Calculated properties

crystal  space group  case  method  result  experiment
ordered Ga0.5Al0.5P  #115  -  PET-OMAD-S (machine-learned potential)  bulk modulus 80 GPa  -
rock salt lithium iodide  -  -  GGA-PBEsol  Poisson's ratio (Hill average) 0.228; longitudinal speed of sound in a polycrystal 3.146 km/s; transverse speed of sound in a polycrystal 1.866 km/s; elastic Debye temperature 208.5 K  Poisson's ratio 0.264 (single crystal, 300 K), longitudinal speed of sound 2.844 km/s (NaCl structure, polycrystal, derived from elastic constants and density, VRH average), transverse speed of sound 1.609 km/s (NaCl structure, polycrystal, derived from elastic constants and density, VRH average), Debye temperature 200.5 K (calorimetric, low-temperature heat capacity)
AuHf2  #139  +2.4% (001) biaxial strain, out-of-plane dimension fixed  GGA-PBEsol  density of states within about 0.2 eV of the Fermi level 0.396 states/eV per atom; mean Fermi velocity 4.432 10⁵ m/s; Drude plasma energy (mean over directions) 3.491 eV; Drude plasma energy (in the basal plane) 3.666 eV; Drude plasma energy (along c) 3.112 eV; resistivity times mean free path, ρλ (mean over directions) 21.09 10⁻¹⁶ Ω m²  -
antifluorite dilithium selenide  -  -  GGA-PBEsol  bulk modulus 35 GPa  -
AsBa2Mg4Sb3  #8  -  GGA-PBEsol  bulk modulus 41 GPa  -
ScInN2  R3m  -  PBEsol on HSE06 bands+SOC  electron mobility at 300 K (mean over directions) 762.8 cm²/(V s); electron mobility at 300 K (in the basal plane) 828.7 cm²/(V s); electron mobility at 300 K (along c) 631.1 cm²/(V s); electron mobility at 300 K (along the stress) 828.7 cm²/(V s); electron mobility at 300 K (across the stress, on average) 729.9 cm²/(V s); hole mobility at 300 K (mean over directions) 25.92 cm²/(V s)  -
hcp lutecium  -  1 GPa  PET-OMAD-S (machine-learned potential)  elastic constant C44 22.54 GPa; Poisson's ratio (Hill average) 0.269; longitudinal speed of sound in a polycrystal 2.839 km/s; transverse speed of sound in a polycrystal 1.595 km/s; elastic Debye temperature 177.3 K  Lu (P63/mmc) at ambient pressure: C44 26.8 GPa (single crystal), Poisson's ratio 0.265, longitudinal speed of sound 2.765 km/s (293 K), transverse speed of sound 1.574 km/s (293 K), Debye temperature 183.2 K (0 K, calorimetric)
lead(II) titanate  #99  (001) biaxial strain, ε = +2.25%  r2SCAN0  calculated smallest direct gap 4.106 eV  -
gray tin (elemental tin)  -  +4.5% (001) biaxial strain, out-of-plane dimension fixed  GGA-PBE  density of states within about 0.2 eV of the Fermi level 0.153 states/eV per atom; mean Fermi velocity 5.638 10⁵ m/s; energy relative to the unstrained cell 33.10 meV/atom; mean in-plane stress, positive in tension 2.861 GPa  -
smithsonite (zinc(II) carbonate)  #167  -  HSE06@PBE  calculated band gap 5.8 eV  -
GaAlSb2  R-3m  -  GGA-PBE  density of states within about 0.2 eV of the Fermi level 0.521 states/eV per atom; mean Fermi velocity 9.175 10⁵ m/s  -
BInN2  #115  (001) biaxial strain, ε = +1%  PET-OMAD-S (machine-learned potential)  energy relative to the unstrained cell 2.194 meV/atom; mean in-plane stress, positive in tension 3.488 GPa  -